Simulation summary

SrHfO3 (Cmcm) by DFT-PBEsol → a 8.093 angstrom, lattice constant b 8.193 angstrom, c lattice constant 8.151 angstrom
modified-fluorite ruthenium dioxide, silver replacing ruthenium (Ag_Ru), 1/8 substitution by DFT-PBEsol → average DOS within approximately ±0.4 eV of the Fermi level 0.563 states/eV per atom
(100) InAl2P2Sb surface (#119), film thickness 8.2 Å by LAK (remark: doubtful: it includes the strain energy of another functional's geometry) → surface energy per unit area 0.7 J/m²
(100) Cs2SnCl4Br2 surface (#139), film thickness 7.5 Å by DFT (LDA) → electron affinity 4.6 eV
ordered AlSb0.75P0.25 (#74) by SevenNet-0 (machine-learned potential) → AlP–AlSb mixing energy (P42/mnm endmembers as reference) 49.02 meV per atom
(10-10) Mo2CrRuN4 surface (#164), film thickness 4.9 Å by HISS (remark: doubtful: it includes the strain energy of another functional's geometry) → surface energy per unit area 2.0 J/m²
HgN2 (C2/m) by SOGGA (remark: doubtful) → volume 23 Å3/atom
Co8Mn3AlGa4 (#221) by DFT-PBEsol → bulk modulus B 211 GPa
FrAg2CuSe2 (C2/m), neutral Ag-on-Cu antisite, 24-atom cell, from the pure elements by r2SCAN+D4 → formation energy 0.0 eV
ordered Ga0.8Al0.2N (#44) by B1WC → calculated maximum gap around the Fermi energy 3.331 eV, calculated gap between the highest occupied and lowest unoccupied levels 3.331 eV [experiment: Ga0.8Al0.2N (alloy, P63mc): optical gap 3.88 eV (film, n-type, on sapphire, from transmission cut-off near 320 nm, nominal composition, optical transmission)]
K2NiO2, (110) slab, approximately 11 Å thick, with Fe on the outermost Ni sites by DFT-PBEsol → magnetic moment 0.6 μ_B/atom
LaPdGa (#157) by DFT (r2SCAN) → average DOS within approximately ±0.4 eV of the Fermi level 0.586 states/eV per atom
K2HgSnTe4 (I-42m) by evGW@r2SCAN → calculated bandgap 1.7 eV
IrRh3Cu3 (#176) by hybrid DFT (HSE06) → average DOS within approximately ±0.4 eV of the Fermi level 0.670 states/eV per atom
Ni2GaS3 (Cc), (010) surface, 16.2 Å film by vdW-DF3-opt2 → average DOS within approximately ±0.2 eV of the Fermi level 0.771 states/eV per atom
CdHg2Te3 (F222), (110) surface, 7.5 Å film by DFT (r2SCAN) → E_vac − E_F 4.6 eV
AgTeO3 (P21/m), Br substituting for Te (6-fold site), 1 in 8 by hybrid DFT (HSE06) → substitutional energy 6.8 eV
(100) Cs2CuMnCl6 surface (#139), film thickness 7.2 Å by DFT-PBEsol → surface energy per unit area 0.1 J/m²
TiCoGe2 (#129) by PET-OMat-S (machine-learned potential) (remark: without LO-TO splitting) → highest phonon wavenumber at q = 0 (without LO–TO splitting) 305 1/cm
ScPt2Ge (#63) by rSCAN (remark: doubtful: it includes the strain energy of another functional's geometry) → heat of formation -1.0 eV per atom
(001) LaPdIn2 surface (#63), film thickness 18.7 Å by DFT (r2SCAN) → surface energy per unit area 1.1 J/m²
Sr2SnO4 (strontium orthostannate) (#138), phosphorus replacing tin (P_Sn), 1/4 substitution by DFT (r2SCAN) → calculated maximum gap around the Fermi energy 2.287 eV, calculated gap between the highest occupied and lowest unoccupied levels 0.000 eV [experiment: undoped Sr2SnO4 (Cmce): optical gap 4.6 eV (roughly, at an unstated temperature, by optical absorption)]
(001) Nb8Pd surface (#69), film thickness 20.6 Å by r2SCAN+SOC → E_vac − E_F 4.6 eV
(110) Sc4CoCu3 surface (#123), film thickness 4.5 Å by HISS → magnetic moment 0.0 μ_B/atom
NiPt, (001) slab, approximately 8 Å thick, with Co on the outermost Ni sites by hybrid DFT (HSE06) (remark: doubtful: the cells may be in different spin or electronic states, so their differences needn't come from the stated change) → average DOS within approximately ±0.2 eV of the Fermi level 0.278 states/eV per atom, spin polarisation of the electronic states near the Fermi level -33.52 %, maximum local spin moment 2.514 μB
(100) RhCuSe4 surface (#10), film thickness 19.2 Å by hybrid DFT (HSE06) → calculated bandgap 0.0 eV
BaSi2 (barium disilicide) (#191), rubidium replacing barium (Rb_Ba), 1/12 substitution by OFR2 (remark: doubtful: it includes the strain energy of another functional's geometry) → substitutional energy 1.7 eV
LaScNiS3 (#11), neutral nickel vacancy (V_Ni), 24-atom simulation cell by PBE0 (remark: doubtful) → M_tot per cell 0.500 μB, maximum local spin moment 0.251 μB
Hf2Rh (Fd-3m), Ti substituting for Hf (6-fold site), 1 in 16 by MACE-MPA-0 (machine-learned potential) → substitutional energy -0.1 eV
SrAg2GaS4, (100) slab, ~10 Å thick, indexed on the ordered crystal's axes, outermost S replaced by Te by DFT-PBEsol → average DOS within approximately ±0.2 eV of the Fermi level 0.521 states/eV per atom
Ru7Co3 (P-6m2), Ga substituting for Co (site 2 of 2), 11.1% Ga by DFT (r2SCAN) → average DOS within approximately ±0.4 eV of the Fermi level 0.905 states/eV per atom, spin polarisation of the electronic states near the Fermi level -10.81 %, M_tot per cell 13.38 μB, maximum local spin moment 1.789 μB
IrCo3Si2 (#26), neutral iridium on the cobalt site (Ir_Co) (next to 4 Si), 24-atom simulation cell by DFT (r2SCAN) → average outward breathing displacement of the defect's nearest neighbours 0.077 angstrom, largest host-atom relaxation distance 0.105 angstrom